1. In3Ti5 [Cmmm, No. 65]: rMS-RPBEl computed band gap 0.00 eV
2. rhombohedral perovskite KNbO3, (10-10) biaxial strain, ε = -1%: r2SCAN computed smallest direct gap 3.241 eV
3. VAu4 [C2/m], -2.4% biaxial strain in the (001) plane, other dimensions held: HSE06 computed band gap 0.00 eV
4. CsSn2Br5 [I4/mcm], +1.5% uniaxial strain along [110]: PBEsol (remark: doubtful) mean electron mass 0.40 electron masses
5. C6H18Cr2N12 [R-3, No. 148], -0.8% [1-100] uniaxial strain: rVV10 (remark: doubtful) mean electron mass 5.10 electron masses
6. Ba2Fe2O5 [P4/mmm], spins parallel: r2SCAN largest spin moment on one atom 3.639 μB [experiment: BaFeO2.5 (monoclinic vacancy-ordered perovskite, P21/c): ordered moment 3.8 μB (for Fe, 300 K, neutron powder diffraction)]
7. Fe8MnPdPt2 [Amm2, No. 38], shear strain of +4.5% between the [001] and [010] directions: r²SCAN+rVV10 (remark: not the ground state) spin polarisation near the Fermi level -58.53 %, largest spin moment on one atom 3.853 μB
8. AuCrRh6 [P4/mmm, No. 123]: r2SCAN elastic constant C13 171.5 GPa, elastic constant C33 355.5 GPa, elastic constant C44 142.1 GPa, largest spin moment on one atom 2.536 μB, Poisson's ratio (Hill average) 0.278, longitudinal speed of sound in a polycrystal 5.580 km/s
9. S7Sn4Te [P3m1, No. 156], (0001)-plane biaxial strain: +3%, cell clamped out of plane: LDA mean electron mass 0.38 electron masses
10. β-O7Si2Y2 [C2/m, No. 12], pressurized to 3 GPa: PBEsol volume 12.7 Å³ per atom [experiment: O7Si2Y2 (C2/m) at ambient pressure: volume 12.92 Å³/atom (280 K, diffraction)]
11. IrCo4 [C2/m], -0.8% uniaxial strain along [100]: PBEsol+DMFT largest lasting moment of a d shell in the paramagnet 0.618 μB, largest instantaneous moment of a d shell 1.584 μB, mass enhancement of the quasiparticles 1.875
12. NiO4Pt [P-3m1, No. 164], -1% [0001] uniaxial strain: r²SCAN+rVV10 mean transverse strain 0.084 %